| Crystal | Space group | Case | Theory | Remark | Result | experimental value |
|---|---|---|---|---|---|---|
| Al2GaB2As5 | Imm2, no. 44 | - | PBEsol | - | frequency of the lowest Γ-point optical mode (negative values denote imaginary frequencies) 63.29 cm^-1 | - |
| HfTi2CN2 | I4/mmm, no. 139 | - | r²SCAN | - | a-axis lattice constant 3.123 angstrom; length of lattice vector c 12.99 angstrom; calculated density 8.234 g/cm^3; mean nearest-neighbor separation 2.118 angstrom; d_min(Ti–first shell) 2.076 angstrom; longest Ti bond length in the first coordination shell 2.209 angstrom | - |
| NiFe3B2 | Cmcm, no. 63 | -1% biaxial strain in the (001) plane | PBEsol | - | magnetic moment per atom 0.88 μB/atom | - |
| MgCd3S2Se2 | P3m1 | - | PBEsol | - | electron band mass 0.11 m_0 | - |
| Zr2CN | R-3m, no. 166 | - | r2SCAN+rVV10 | doubtful: it includes the strain energy of another functional's geometry | energy relative to the ordered P-3m1 structure -34.15 meV per atom | - |
| GeBi2Te4 | I-4m2 | at 2 GPa | PBEsol | - | a-axis lattice constant 6.058 angstrom; length of lattice vector c 11.85 angstrom; calculated density 7.644 g/cm^3; mean nearest-neighbor separation 2.957 angstrom; mean distance between the bismuth site and the 6 closest atoms 3.056 angstrom | GeBi2Te4 (hexagonal, R-3m) at ambient pressure: density 7.54 g/cm³ (experimental density) |
| Ti3HfO8 | C222, no. 21 | - | PBEsol | - | electron band mass 0.66 m_0 | - |
| NaCl-type ScSe | - | - | PBE | - | calculated density 4.997 g/cm^3; mean nearest-neighbor separation 2.741 angstrom; a-axis lattice constant 5.482 angstrom; mean distance between the scandium site and the 6 closest atoms 2.741 angstrom | a = 5.437 Å (diffraction) |
| TiZr3O6Te2 | Pm, no. 6 | +1.6% biaxial strain in the (010) plane | PBE | - | average volume per atom 17.7 A^3/atom | - |
| t-NbLaO4 | - | +1% biaxial strain in the (001) plane | PBE | - | average volume per atom 14.6 A^3/atom | unstrained NbLaO4 (C2/c): volume 13.85 Å³/atom (diffraction) |
| C15 V2Ta | - | -1% uniaxial strain along [001] | MACE-MPA-0 (machine-learned potential) | without LO-TO splitting | highest optical phonon frequency at Γ 242 cm^-1 | - |
| AlSc2YN4 | Cm, no. 8 | - | PBEsol | - | a-axis lattice constant 10.51 angstrom; lattice constant b 3.158 angstrom; length of lattice vector c 5.558 angstrom; calculated density 4.767 g/cm^3; mean nearest-neighbor separation 2.159 angstrom; lattice angle β of the conventional cell 98.71 ° | - |